Calculated properties

compound  symmetry  case  functional  remark  theoretical energy band gap [eV]  experiment
Li2 Nb1 S4 V1  P6̄m2, hexagonal  -  PBEsol  -  0.32  -
Be1 Cd7 S6 Se2  P3m1, trigonal  ε_biax = +2% in the (112̄0) plane  DD-RSH-CAM  -  1.74  -
Na3TaF8  C2/c  at 4 GPa  LMBJ  -  7.90  -
Cu1 Ge1 P1 S1  R3m, rhombohedral  [0001]–[11̄00] shear strain: +4.5%  rMS-RPBEl  -  0.00  -
Be1 Se1 Te1 Zn1  P3m1, trigonal  -  HSE06  -  2.09  -
C6 F8 O4  P1̄, triclinic  pressure: 6 GPa  HSE06+D3(BJ)  -  4.36  -
Al2 Ga2 N5 Sc1  I4̄m2, tetragonal  -  mTASK  -  3.76  -
Al2 Ba3 Ga1 Ir3 Sr3  Cm, monoclinic  [010] axis strained uniaxially by +0.8%  r2SCAN  -  0.00  -
Be1 Cd3 S4  I4̄2m, tetragonal  [110] axis strained uniaxially by +2%  HSE06  -  2.67  -
CaFe2O4-type calcium gallate  -  -  HSE06  -  5.01  -
AuHg4  I4/m  -  r2SCAN  -  0.00  -
pyrite-type zinc peroxide  -  +3% [111] uniaxial strain, lateral dimensions fixed  RS-DDH  doubtful: the k-points may have missed a band edge, or a crossing of bands  5.02  ZnO2 (Pa-3): band gap = 4.5 eV (nanostructure, optical measurement)
Cd2 Mg1 O5 Sn2  Cm, monoclinic  in the unit cell of MgCd₂Zn₂O₅  PBEsol  -  0.00  -
Cu1 O4 Sc2  I4/mmm, tetragonal  -  PBEsol  -  0.00  -
Na2Se5  C2/m  -  PBEsol  doubtful: the gap is so narrow that the bands may be crossed or inverted  0.02  -
C₂H₆Zn  P2₁/c, monoclinic  pressure: 3 GPa  B3LYP  -  5.94  -
Br3 Cs1 Li2  P4̄m2, tetragonal  -  r2SCAN+SOC  -  5.22  -
Ga2 P1 Sb1  P3m1, trigonal  P3m1 atomic arrangement with 12% mixed pairs  HISS+SOC  doubtful: so small a gap may close between the k-points  0.09  -
Bi2 Cu1 Na1 O2 Se2  P4̄m2, tetragonal  -  sX-LDA  -  1.41  -
CsGeBiI6  P312  -  HSE06  -  3.11  -
Pb4 S3 Te1  C2/m, monoclinic  [100] axis strained uniaxially by +0.75%  r2SCAN  -  0.79  -
sulfur (S)  Pnnm, orthorhombic  ε_biax = +3% in the (001) plane  GW (G₀W₀@r2SCAN)  -  3.85  unstrained S (orthorhombic, Fddd): band gap = 2.6 eV
Sn4Pb2STe5  P3m1  +3% uniaxial strain along [11-20], other dimensions held  PBE0  doubtful: the cells may differ in a second way, such as a distortion that only some of them made, so their differences needn't come from the stated change  1.14  -
Hg2 Pb4 Se1 Te5  P3m1, trigonal  -  HSEsol  -  0.51  -